DFT results

* half-Heusler YNiBi: PBE mean atomic volume 22.8 Å³/atom
* CeBa2NbO6 [P4/mmm]: PBE mean atomic volume 16.2 Å³/atom
* Cr5S8 [#164], 2 GPa: PET-OMat-S (machine-learned potential) mean atomic volume 16.5 Å³/atom
* In2Au2O3S3 [C2], +2% biaxial strain in the (100) plane: SevenNet-0 (machine-learned potential) mean atomic volume 19.4 Å³/atom
* ScNbO4 [P-4m2]: PBEsol mean atomic volume 10.4 Å³/atom
* Hf2TiWO8 [#47], +1.6% strain applied along the [100] axis: MACE-MPA-0 (machine-learned potential) mean atomic volume 12.3 Å³/atom
* L10 AuAg: SevenNet-l3i5 (machine-learned potential) mean atomic volume 18.0 Å³/atom
* SnSO5 [#62]: SevenNet-0 (machine-learned potential) mean atomic volume 15.5 Å³/atom
* Zr2TiGeO8 [#8], 10 GPa: PET-MAD-S 1.6 (machine-learned potential) mean atomic volume 12.4 Å³/atom
* NaCl-type lanthanum monosulfide: PET-OMAD-S (machine-learned potential) mean atomic volume 24.7 Å³/atom [experiment: volume 24.24 Å³/atom (diffraction)]
* Pb6S5Se [#164]: CHGNet 0.3.0 (machine-learned potential) mean atomic volume 27.6 Å³/atom
* Cd2SSe [#8], Cm-ordered, unlike-pair fraction 50%: PBE mean atomic volume 27.9 Å³/atom